First-principles data

Within DFT (r2SCAN), monoclinic barium carbonate (at 8 GPa) (remark: without LO-TO splitting) is found to have a maximum zone-center phonon frequency (no LO-TO splitting) of 1481 cm-1. Measurements on BaCO3 (Pnma) at ambient pressure find a highest zone-centre phonon of 1520 cm⁻¹ (unpolarised Raman).
Within hybrid DFT (HSE06), VLi$_3$S$_3$Se [R3m] (remark: without LO-TO splitting) is found to have a maximum zone-center phonon frequency (no LO-TO splitting) of 531 cm-1.
Within HSE12s+SOC, B2 LiPd (remark: without LO-TO splitting) is found to have a maximum zone-center phonon frequency (no LO-TO splitting) of 354 cm-1.
K$_3$AuI$_2$ (potassium gold iodide) [I4/mmm] was studied in PET-MAD-S 1.6 (machine-learned potential) (remark: without LO-TO splitting), where its maximum zone-center phonon frequency (no LO-TO splitting) equals 123 cm-1.
Mg2HgGe [Fm-3m] was studied in BLYP (remark: without LO-TO splitting), where its maximum zone-center phonon frequency (no LO-TO splitting) equals 172 cm-1.
Within SG4, InAlS$_2$ (indium aluminum sulfide) [C2/c] (remark: without LO-TO splitting) is found to have a maximum zone-center phonon frequency (no LO-TO splitting) of 493 cm-1.
Within hybrid DFT (HSE06), the Ta-Mo compound Ta$_4$Mo$_3$ [P6/mmm] (lattice parameters set to Ta$_4$Cr$_3$ values) (remark: without LO-TO splitting) is found to have a maximum zone-center phonon frequency (no LO-TO splitting) of 423 cm-1.
Within hybrid DFT (HSE06), chalcopyrite copper gallium telluride (uniaxially strained by +1.5% along [110]) (remark: without LO-TO splitting) is found to have a maximum zone-center phonon frequency (no LO-TO splitting) of 208 cm-1.
Au$_2$CrO$_2$ (gold chromium oxide) [P-3m1] (+1% equibiaxial strain in (0001), other strain components zero) was studied in hybrid DFT (HSE06) (remark: without LO-TO splitting), where its maximum zone-center phonon frequency (no LO-TO splitting) equals 588 cm-1.
Within EAM (force field), the Co-Ag-Al compound Co$_2$AgAl [P3m1] (uniaxially strained by +1% along [1-100]) (remark: without LO-TO splitting) is found to have a maximum zone-center phonon frequency (no LO-TO splitting) of 295 cm-1.
Within DFT (r2SCAN), ScLuB$_2$O$_6$ [R-3] (uniaxially strained by +0.5% along [0001]) (remark: without LO-TO splitting) is found to have a maximum zone-center phonon frequency (no LO-TO splitting) of 1242 cm-1.
Zn$_7$CdSe$_2$Te$_6$ [Pmm2] was studied in DFT-PBEsol (remark: without LO-TO splitting), where its maximum zone-center phonon frequency (no LO-TO splitting) equals 205 cm-1.
Within PET-OMAD-S+D3(BJ) (machine-learned potential), ε-indium monoselenide [P-6m2] (+3.38% shear, axes [1-100] and [0001]) (remark: without LO-TO splitting) is found to have a maximum zone-center phonon frequency (no LO-TO splitting) of 229 cm-1. Measurements on unstrained InSe (P-6m2) find a highest zone-centre phonon of 226 cm⁻¹ (Raman scattering).
the Fe-Pd-Cu-Pt compound Fe$_2$Pd$_4$CuPt [Cmmm] (at 16 GPa) was studied in DFT-PBEsol (remark: without LO-TO splitting), where its maximum zone-center phonon frequency (no LO-TO splitting) equals 290 cm-1.
SiGe [P3m1] (at 1.5 GPa) was studied in Tersoff (force field) (remark: without LO-TO splitting), where its maximum zone-center phonon frequency (no LO-TO splitting) equals 456 cm-1. Experiment gives Si0.5Ge0.5 (diamond-type random alloy, Fd-3m) a highest zone-centre phonon of 490 cm⁻¹ (film, 300 K, Raman scattering).
Within DFT-PBEsol, the Pt-Ga compound Pt$_3$Ga [Pm-3m] (lattice parameters set to Pt$_3$Sn values) (remark: without LO-TO splitting) is found to have a maximum zone-center phonon frequency (no LO-TO splitting) of 154 cm-1.